{"formula": "AgP₂", "sg": "P2₁/c", "case": "+1% biaxial strain in the (100) plane", "xc": "SCAN+rVV10", "theoretical smallest direct gap [eV]": 0.964}
{"formula": "CsRbTe", "sg": "P4₂/mmc", "xc": "LDA", "theoretical smallest direct gap [eV]": 1.562}
{"formula": "Na2ZrO3", "sg": "C2/c", "case": "on the lattice of Na2TiO3", "xc": "HSE06", "theoretical smallest direct gap [eV]": 5.592}
{"formula": "Al₂GaInN₄", "sg": "R3̄m", "case": "at 20 GPa", "xc": "HSE06", "theoretical smallest direct gap [eV]": 4.435}
{"formula": "Zn7S2Se3Te2", "sg": "R3m", "xc": "r2SCAN", "theoretical smallest direct gap [eV]": 0.840}
{"formula": "GaBP2", "sg": "R3m", "xc": "PBEsol+D3", "theoretical smallest direct gap [eV]": 1.373}
{"formula": "FLaSe", "sg": "P4/nmm", "case": "on the lattice of LaSF", "experiment": "unstrained FLaSe (P4/nmm): band gap 2.3 eV (powder, diffuse reflectance)", "xc": "SOGGA", "theoretical smallest direct gap [eV]": 0.701}
{"formula": "NaPRb₂", "sg": "P6₃/mmc", "case": "+1.5% biaxial strain in the (0001) plane, other dimensions held", "xc": "LDA", "theoretical smallest direct gap [eV]": 0.309}
{"formula": "As₄BeMgSn₂", "sg": "I4̄", "xc": "SCAN0", "theoretical smallest direct gap [eV]": 1.929}
{"formula": "CsI2", "sg": "C2/m", "case": "+4.5% shear strain between [010] and [100]", "xc": "HSE06", "theoretical smallest direct gap [eV]": 2.635, "energy relative to the unstrained cell [meV/atom]": 0.909, "shear stress [GPa]": 0.108}
{"formula": "CdBeSe2", "sg": "I-42d", "xc": "HSE06", "theoretical smallest direct gap [eV]": 2.790}
{"formula": "HKS", "sg": "I4mm", "xc": "PBEsol", "theoretical smallest direct gap [eV]": 2.735}
{"formula": "Mg₇S₂Se₃Te₂", "sg": "R3m", "case": "+2% biaxial strain in the (0001) plane, other dimensions held", "xc": "DD-r2SCANH", "theoretical smallest direct gap [eV]": 2.999}
{"formula": "CHgN₂", "sg": "R3̄m", "case": "on the lattice of CdCN2", "xc": "HSE06", "theoretical smallest direct gap [eV]": 2.407}
{"formula": "CaGeTe₂", "sg": "R3̄m", "case": "at 4 GPa", "xc": "r2SCAN", "theoretical smallest direct gap [eV]": 1.591}
{"formula": "Ca2CdBi2", "sg": "Cmc21", "case": "on the lattice of Sr2CdBi2", "xc": "TASK", "theoretical smallest direct gap [eV]": 0.893}
{"formula": "I₆LaNa₂Tl", "sg": "R3", "case": "at 2 GPa", "xc": "r2SCAN", "theoretical smallest direct gap [eV]": 3.112}
{"formula": "As₂BrIZn₄", "sg": "I4̄", "case": "+1.6% biaxial strain in the (100) plane, other dimensions held", "xc": "DD-r2SCANH", "theoretical smallest direct gap [eV]": 2.494}
{"formula": "Na2Li2HfO4", "sg": "C2/m", "xc": "r2SCAN", "theoretical smallest direct gap [eV]": 3.862}
{"formula": "Ga3AlP2Sb2", "sg": "R3m", "xc": "CAM-B3LYP+SOC", "theoretical smallest direct gap [eV]": 2.465}
{"formula": "scheelite-type CaMoO₄", "sg": "I4₁/a", "experiment": "band gap 3.79 eV (tetragonal scheelite, powder, UV-vis diffuse reflectance)", "xc": "PBE0@PBE", "theoretical smallest direct gap [eV]": 5.938}
{"formula": "AlBr₂", "sg": "C2/m", "xc": "rVV10", "remark": "doubtful: it relaxed to a cell whose proportions differ from the given one's by over 8%", "theoretical smallest direct gap [eV]": 3.060}
{"formula": "CdO₆PbTe", "sg": "P312", "case": "on the lattice of CdSnTeO6", "xc": "r2SCAN+rVV10", "theoretical smallest direct gap [eV]": 1.887}
{"formula": "ZnTe", "sg": "F-43m", "case": "-1.5% biaxial strain in the (001) plane", "experiment": "unstrained ZnTe (F-43m): band gap 2.28 eV (298 K)", "xc": "LDA", "theoretical smallest direct gap [eV]": 1.352}
{"formula": "F₆MgTl₂Zn", "sg": "Fm3̄m", "xc": "DD-PBE0", "theoretical smallest direct gap [eV]": 6.292}
{"formula": "MgWS4", "sg": "P2/c", "case": "-4.5% biaxial strain in the (100) plane", "xc": "BLYP", "remark": "doubtful: the gap is so narrow that the bands may be crossed or inverted", "theoretical smallest direct gap [eV]": 0.115}
{"formula": "CuIn₂PSe₂", "sg": "I4̄m2", "case": "at 4 GPa", "xc": "evGW0@r2SCAN", "theoretical smallest direct gap [eV]": 0.382}
{"formula": "O₄PbPt", "sg": "I4₁md", "case": "on the lattice of SnPtO4", "xc": "HSE06", "theoretical smallest direct gap [eV]": 2.505}
{"formula": "At₅Cs₂Li₃", "sg": "C2/m", "case": "+3.6% biaxial strain in the (100) plane, other dimensions held", "xc": "SG4", "theoretical smallest direct gap [eV]": 2.787}
{"formula": "CsH", "sg": "P6₃/mmc", "experiment": "CsH (Fm-3m): band gap 4.4 eV (at zero pressure)", "xc": "LDA", "theoretical smallest direct gap [eV]": 1.788}
{"formula": "MgO₆Zn₅", "sg": "P3̄m1", "case": "+1% uniaxial strain along [0001]", "xc": "B3LYP", "theoretical smallest direct gap [eV]": 3.481}
{"formula": "AlAsGaSb", "sg": "Pmm2", "case": "-2.4% biaxial strain in the (001) plane", "xc": "HSE06", "theoretical smallest direct gap [eV]": 1.051}